Simulation summary

KPbFe2O3F3 in Pmc21 / r2SCAN+U / density: 5.99 g/cm^3 / formation energy with respect to competing phases: 34 meV atom⁻¹
hexagonal RbNiI3 in P6_3/mmc, hexagonal / r2SCAN+rVV10 / frozen-geometry energy gain of ferromagnetic over antiparallel order: -26.2 meV per magnetic atom / shift in FM stabilisation energy relative to antiparallel order for each 1% of volume expansion: 2.01 meV per magnetic atom / relative volume excess of the ferromagnetic state over the antiparallel spin state: 0.98 % / FM/AFM ratio of local magnetic moment magnitudes: 1.01 / relative decrease in the AFM stabilization energy for a 1% volume expansion: 7.7 % / AFM stabilization energy relative to FM order at identical geometry: 26 meV per magnetic atom
cubic KMn4PCl6 in F-43m, cubic / r2SCAN+U / net magnetization: 0.00 μ_B/atom
C15 CaNi2 in Fd-3m / linear response in PBEsol / electron-phonon coupling parameter λel-ph: 0.20
tetragonal PdGa2Te4 in I4/m, tetragonal, spin polarization neglected / r²SCAN / density: 5.93 g/cm^3 / atomisation energy per atom: 3.07 eV/atom
tetragonal MnAuF6 in I4/mmm, tetragonal / r2SCAN+U / calculated VBM–CBM gap: 0.87 eV
tetragonal ThMnPdSi2 in P4_2/mmc, tetragonal / r²SCAN (remark: the magnetic order is undecided) / max. atomic moment: 3.43 μB / saturation magnetic polarisation Js: 0.00 T / spin polarization ratio at the Fermi energy (absolute value): 0.0 % / lowest energy among non-FM spin configurations, referenced to FM: -3.4 meV per magnetic atom
orthorhombic TlInBr2 in Amm2, orthorhombic / r²SCAN / net magnetization: 0.00 μ_B/atom
rhombohedral ScAl3CO4 in R3m, rhombohedral / r²SCAN / density: 3.59 g/cm^3 / atomisation energy per atom: 6.30 eV/atom
rhombohedral NaCoAsO4 in R-3, rhombohedral / r²SCAN / E_f: -1.53 eV/atom
monoclinic MnFeO2(OH)2 in Cc, monoclinic / r2SCAN+U / density: 4.36 g/cm^3 / formation energy with respect to competing phases: 20 meV atom⁻¹
tetragonal Sr3Cr4O7 in I4/mmm, tetragonal / r2SCAN+U / volume per atom: 14.0 Å³/atom
NiSbS in P213 / GGA-PBE / calculated VBM–CBM gap: 0.00 eV [experimental value: band gap 0 eV (metallic, no gap)]
orthorhombic LiGaGe2 in C222_1, orthorhombic / r²SCAN / density: 4.69 g/cm^3 / formation energy with respect to competing phases: 55 meV atom⁻¹ / atomisation energy per atom: 3.23 eV/atom
ZrGa2-type TiAl2 / GGA-PBE / shear modulus μ: 80.9 GPa / Young's modulus (Y): 195 GPa
Hf2CdN in P63/mmc / r²SCAN / shear modulus μ: 86 GPa / Young's modulus (Y): 215 GPa
triclinic FeRhSb5Se in P1, triclinic / r2SCAN+rVV10 / density: 7.57 g/cm^3 / formation energy with respect to competing phases: 78 meV atom⁻¹ / atomisation energy per atom: 3.66 eV/atom
orthorhombic LiMn3O4 in Immm, orthorhombic / r²SCAN / max. atomic moment: 3.86 μB / saturation magnetic polarisation Js: 0.00 T / spin polarization ratio at the Fermi energy (absolute value): 0.0 % / lowest energy among non-FM spin configurations, referenced to FM: -81 meV per magnetic atom
orthorhombic LiAlSi2O6 in C222, orthorhombic / r2SCAN+rVV10 / net magnetization: 0.00 μ_B/atom
rhombohedral Y3MnAu5 in R-3, rhombohedral / GGA-PBE / density: 11.27 g/cm^3 / formation energy with respect to competing phases: 71 meV atom⁻¹ / atomisation energy per atom: 4.24 eV/atom / D(EF): 0.61 per eV per atom
rhombohedral Sr7La2O10 in R-3m, rhombohedral / r²SCAN / volume per atom: 17.2 Å³/atom
scheelite-type PbWO4 / an optimally tuned hybrid (PBE-based, with a spin-orbit correction) / calculated difference between the minimum direct gap and the fundamental gap with the optimally tuned hybrid functional: 0.12 eV
SrIrPt in Imma / r²SCAN / net magnetization: 0.05 μ_B/atom
rhombohedral VBr3 in R-3, rhombohedral, element: V / PBEsol+U+V (U and V by linear response) / maximum local magnetic moment (PBEsol+U+V): 1.90 μB